Simulation summary

When Hf4AuMgAl6 (space group C2/m) is calculated with DFT (PBEsol), the ρ_calc is 8.744 g/cc, the average nearest-neighbor distance ⟨dNN⟩ is 2.773 Å, the lattice constant a is 9.101 Å, the unit cell dimension b is 5.304 Å, the lattice parameter c is 9.172 Å and the β (conventional cell) is 109.7 °.
When InAl₂N₂As (space group No. 44) is calculated with DFT (PBEsol), the ρ_calc is 4.934 g/cc, the average nearest-neighbor distance ⟨dNN⟩ is 2.051 Å, the lattice constant a is 3.373 Å, the unit cell dimension b is 3.619 Å, the lattice parameter c is 14.99 Å and the mean N-site bond distance (CN = 4) is 2.015 Å.
When CsNbO3 (space group Pm-3m) is calculated with DFT (PBE), the ρ_calc is 6.387 g/cc, the average nearest-neighbor distance ⟨dNN⟩ is 2.244 Å, the lattice constant a is 4.144 Å and the shortest interatomic distance involving Nb is 2.072 Å.
We ran DFT (PBE) on Zr₃AlC₂ MAX phase (space group No. 194) and found that its ρ_calc is 5.603 g/cc, its average nearest-neighbor distance ⟨dNN⟩ is 2.417 Å, its lattice constant a is 3.338 Å, its lattice parameter c is 19.95 Å and its d_avg (Zr site to first-shell neighbours) is 2.326 Å. In the lab, it shows a density of 5.77 g/cm³ (theoretical density from lattice parameters) and a = 3.329, c = 20.011 Å (312 MAX phase, ceramic, XRD).
We ran DFT (PBEsol) on Ta3VC4 (space group C2/m) (R-3m order) and found that its ρ_calc is 12.73 g/cc and its average nearest-neighbor distance ⟨dNN⟩ is 2.177 Å.
We ran DFT (PBEsol) on CeNiSn (space group No. 62) (relaxed from Pna2_1) and found that its ρ_calc is 8.646 g/cc, its average nearest-neighbor distance ⟨dNN⟩ is 2.667 Å, its lattice constant a is 7.345 Å, its unit cell dimension b is 4.531 Å, its lattice parameter c is 7.330 Å and its shortest interatomic distance involving Sn is 2.582 Å. Experimentally, it has a = 7.523, b = 4.592, c = 7.561 Å (diffraction, on the paper's own axes).
We ran DFT (PBE) on Rb₅Cl₄I (space group No. 123) and found that its ρ_calc is 2.912 g/cc, its average nearest-neighbor distance ⟨dNN⟩ is 3.397 Å, its lattice constant a is 9.703 Å, its lattice parameter c is 4.216 Å and its d_avg (Rb site to first-shell neighbours) is 3.505 Å.
When WVN₂ (space group No. 25) is calculated with r2SCAN meta-GGA, the ρ_calc is 11.56 g/cc, the average nearest-neighbor distance ⟨dNN⟩ is 2.119 Å, the lattice constant a is 2.761 Å, the unit cell dimension b is 2.817 Å, the lattice parameter c is 4.853 Å and the mean W-site bond distance (CN = 6) is 2.144 Å.
We ran DFT (PBE) on AuAgHg₆ (space group No. 166) and found that its ρ_calc is 12.20 g/cc, its average nearest-neighbor distance ⟨dNN⟩ is 2.956 Å, its lattice constant a is 4.594 Å, its lattice parameter c is 33.71 Å and its d_avg (Hg site to first-shell neighbours) is 3.499 Å.
We ran r2SCAN meta-GGA on alpha-cesium tin triiodide (space group No. 221) (-1% uniaxial strain parallel to [001]) and found that its ρ_calc is 4.348 g/cc, its average nearest-neighbor distance ⟨dNN⟩ is 3.365 Å, its shortest Sn–neighbor distance in the first coordination shell is 3.090 Å, its maximum distance from Sn to its first-shell neighbors is 3.125 Å and its average transverse strain is 0.114 %.
When AgInO₂ (silver indium oxide) (space group No. 51) is calculated with DFT (PBE), the ρ_calc is 6.646 g/cc, the average nearest-neighbor distance ⟨dNN⟩ is 2.178 Å, the lattice constant a is 4.354 Å, the unit cell dimension b is 3.612 Å, the lattice parameter c is 8.093 Å and the mean In-site bond distance (CN = 4) is 2.160 Å.
When Hf₃NbO₈ (space group No. 221) (+1.5% isotropic strain within the (001) plane) is calculated with r2SCAN meta-GGA, the ρ_calc is 9.693 g/cc, the average nearest-neighbor distance ⟨dNN⟩ is 2.189 Å, the shortest Hf–neighbor distance in the first coordination shell is 2.191 Å, the maximum distance from Hf to its first-shell neighbors is 2.193 Å and the out-of-plane strain normal to (001) is -0.643 %.
We ran DFT (PBEsol) on CoPt (space group No. 221) and found that its ρ_calc is 16.12 g/cc, its average nearest-neighbor distance ⟨dNN⟩ is 2.571 Å, its lattice constant a is 2.969 Å and its mean Pt-site bond distance (CN = 8) is 2.571 Å. Experiment gives CoPt (P4/mmm) a density of 15.5 g/cm³ (permanent magnet grade).
When VNiSi (space group No. 189) is calculated with DFT (PBE) (remark: not the ground state), the ρ_calc is 6.194 g/cc, the average nearest-neighbor distance ⟨dNN⟩ is 2.361 Å, the lattice constant a is 5.969 Å, the lattice parameter c is 3.590 Å and the mean Ni-site bond distance (CN = 4) is 2.307 Å.
We ran rev-vdW-DF2 on zinc-blende gallium(III) nitride and found that its ρ_calc is 6.002 g/cc, its average nearest-neighbor distance ⟨dNN⟩ is 1.959 Å, its lattice constant a is 4.525 Å and its mean Ga-site bond distance (CN = 3) is 1.959 Å. When GaN (F-43m) is measured, the density is 6.02 g/cm³ (zinc blende, 300 K, X-ray density) and a = 4.52 Å (β).
We ran DFT (PBE) on AuGaGeTe₄ (space group No. 40) and found that its ρ_calc is 6.203 g/cc, its average nearest-neighbor distance ⟨dNN⟩ is 2.686 Å, its lattice constant a is 8.647 Å, its unit cell dimension b is 8.650 Å and its lattice parameter c is 12.16 Å.
We ran DFT (PBE) on HfCo₂Si₂ (space group No. 139) and found that its ρ_calc is 8.772 g/cc, its average nearest-neighbor distance ⟨dNN⟩ is 2.366 Å, its lattice constant a is 3.727 Å, its lattice parameter c is 9.607 Å and its mean Co-site bond distance (CN = 4) is 2.237 Å.
When Y₂In₃N₅ (space group No. 166) is calculated with DFT (PBEsol), the ρ_calc is 7.435 g/cc, the average nearest-neighbor distance ⟨dNN⟩ is 2.364 Å, the lattice constant a is 3.385 Å, the lattice parameter c is 39.99 Å and the mean In-site bond distance (CN = 6) is 2.362 Å.
We ran DFT (PBEsol) on SnMg₃Hf₄O₁₂ (space group No. 204) and found that its ρ_calc is 7.737 g/cc, its average nearest-neighbor distance ⟨dNN⟩ is 2.085 Å, its lattice constant a is 7.781 Å and its mean Mg-site bond distance (CN = 4) is 2.042 Å.
When Zn3InAlO6 (space group R3m) is calculated with r2SCAN meta-GGA, the ρ_calc is 5.488 g/cc, the average nearest-neighbor distance ⟨dNN⟩ is 1.979 Å, the lattice constant a is 3.301 Å, the lattice parameter c is 41.75 Å and the mean Al-site bond distance (CN = 6) is 2.090 Å.
We ran DFT (PBE) on Hf₂GeTiO₈ (space group No. 115) and found that its ρ_calc is 7.734 g/cc, its average nearest-neighbor distance ⟨dNN⟩ is 1.979 Å, its lattice constant a is 3.489 Å, its lattice parameter c is 10.68 Å and its mean Ge-site bond distance (CN = 4) is 1.952 Å.
When YGa₂AlO₆ (space group No. 146) is calculated with DFT (PBE), the ρ_calc is 5.508 g/cc, the average nearest-neighbor distance ⟨dNN⟩ is 1.964 Å, the lattice constant a is 5.212 Å, the lattice parameter c is 13.51 Å and the mean Y-site bond distance (CN = 6) is 2.305 Å.
When ZrTaC₂ (space group No. 166) is calculated with DFT (PBEsol), the ρ_calc is 10.45 g/cc, the average nearest-neighbor distance ⟨dNN⟩ is 2.254 Å, the lattice constant a is 3.210 Å and the mean Zr-site bond distance (CN = 6) is 2.317 Å.
We ran DFT (PBEsol) on Cd₄SSe₃ (space group No. 123) and found that its ρ_calc is 6.917 g/cc, its average nearest-neighbor distance ⟨dNN⟩ is 2.740 Å, its lattice constant a is 3.935 Å, its lattice parameter c is 11.14 Å and its mean Cd-site bond distance (CN = 6) is 2.784 Å.